First-principles data

- Cu3VO6 (space group P-1, triclinic): r2SCAN calculated least direct gap 0.63 eV
- MnAlSi2 (space group P2_1/c, monoclinic): r2SCAN density 4.21 g/cm³, energy above competing phases 44 meV/atom, cohesive energy 4.23 eV/atom
- LaNbSe4 (space group C2/c): r2SCAN+rVV10 volume 26.5 Å³/atom
- CoS2 (space group Pa-3): r2SCAN+rVV10 energy of formation -0.50 eV/atom; vs measured: formation enthalpy = -153 kJ/mol
- Ni3GaAl3 (space group Ia-3d, cubic): r2SCAN bulk modulus 155 GPa
- TaRu16Si15 (space group P4/mmm): r2SCAN volume 12.6 Å³/atom
- NiZnP2 (space group P-3m1, trigonal): r2SCAN bulk modulus 122 GPa
- MnCoAl2 (space group I4/mmm, tetragonal): r2SCAN volume 12.5 Å³/atom
- V4BeC4 (space group I4/m, tetragonal): PBEsol density 5.12 g/cm³, energy above competing phases 192 meV/atom, states at Fermi level 0.44 per eV per atom
- manganese silicide (space group P2_1/c, monoclinic), (100) face: r2SCAN surface energy 1.48 J/m2
- CuAuGe (space group P4/nmm, tetragonal): r2SCAN volume 16.0 Å³/atom
- FeScSe3 (space group P-6m2, hexagonal): r2SCAN+rVV10 largest atomic moment 3.21 μB, magnetisation 0.00 T, size of the spin polarisation at Fermi level 0.00 %, lead of parallel spins over the best other order -251 meV per magnetic atom
- PdGaS3 (space group P2/c): r2SCAN+rVV10 calculated least direct gap 0.55 eV
- SrMnN2 (space group P-1, triclinic): r2SCAN density 4.36 g/cm³, cohesive energy 4.39 eV/atom
- LaNdAl2O6 (space group I-42m, tetragonal): r2SCAN energy of formation -3.59 eV/atom
- Ti8Co2ZnC8 (space group I4/mmm, tetragonal), double counting: fixed, bands: r2scan, kelvin: 600: r2SCAN+DMFT at 600 K with a fixed double counting magnetic ions' share of the states at the poorer edge of the gap by DMFT, taken as 0 if there is no gap or a wide band sets it 0.00 %